DFT results

When Ca5Si2Bi (space group Fmmm) is calculated with r²SCAN-L, the electronic density of states near the Fermi level (within about 0.4 eV) is 0.307 states/eV per atom.
We ran r²SCAN+D4 on As_{Be} in β-beryllia (sublattice concentration 1/16) and found that its total spin magnetic moment of the cell is 1 μ_B and its largest local magnetic moment (spin contribution) is 0.415 μ_B.
When AgCu2Al4 (space group R-3m) is calculated with r²SCAN, the length of lattice vector a is 2.787 Å and the c is 46.14 Å.
When CsCd4P2Bi (space group C2/m) is calculated with PBEsol, the volume is 28.2 Å³ per atom.
We ran B1WC on S substituting for C (site 1 of 2) in C (space group R-3m) (3.57% S) (remark: doubtful: the k-mesh, or the interpolation on it, may be too coarse) and found that its calculated largest eigenvalue gap in the neighborhood of the Fermi level is 0.381 eV and its calculated HOMO-LUMO energy gap ΔEHL is 0.381 eV. Experimentally, undoped C (phase not stated) has a band gap of 5.47 eV (indirect).
We ran PBEsol on the (100) face of ordered CdS0.4Se0.6 (space group C2) (film 9.5 angstroms in thickness) and found that its electron affinity is 4.72 eV.
When a neutral In-on-Zr antisite in Sc5ZrIn4 (space group P4/mmm) (40-atom cell, from the pure elements) is calculated with r²SCAN, the formation energy E_f is -0.74 eV.
We ran SCAN+rVV10 on a sheet of Bi5SbSe3Te6 (space group Cm) (2-layer-thick film) and found that its calculated electronic band gap is 0.52 eV.
We ran HSE06 on orthorhombic barium germanate and found that its E_form is -2.41 eV atom⁻¹.
We ran HSE06 on Mn_{Ni} in Ni2Zr2Ge3 (space group P2_1/m) (sublattice concentration 1/8) and found that its electronic density of states near the Fermi level (within about 0.4 eV) is 0.303 states/eV per atom.
We ran PBEsol+DMFT on FeIr6Pt (space group P4/mmm) and found that its largest local d moment surviving at long times in the paramagnet is 1.175 μ_B and its maximum instantaneous local moment of a d shell is 2.164 μ_B.
When the (11-20) face of LaNiSi2 (space group R-3m) (film 5.9 angstroms in thickness) is calculated with HSE06, the calculated electronic band gap is 0.00 eV.
When Ba2Ag2NiO2Se2 (space group I4/mmm) is calculated with r²SCAN, the length of lattice vector a is 4.204 Å and the c is 20.19 Å. In experiments on Ba2Ag2NiO2Se2 (I4/mmm), a = 4.21, c = 19.888 Å (5 K, powder neutron diffraction).
We ran r²SCAN+SOC on HfPd2Cu (space group Pmmn) (remark: doubtful: it includes the strain energy of another functional's geometry) and found that its E_form is -0.63 eV atom⁻¹.
We ran HSE06 on KLiTe (space group P4/nmm) and found that its single-crystal elastic constant C44 is 11.00 GPa, its Poisson's ratio (Voigt–Reuss–Hill average) is 0.245, its longitudinal sound velocity vl (polycrystalline) is 3.422 km s⁻¹, its vt (polycrystal) is 1.988 km s⁻¹ and its θD^el is 211.4 K.
We ran HSE06 on the (10-10) surface of AgAlO2 (space group P63/mmc) (10.0 Å film) and found that its nearest-neighbor distance averaged over all atoms is 1.933 Å, its slab thickness between the outermost nuclei is 9.543 Å and its shortest nearest-neighbor distance is 1.823 Å.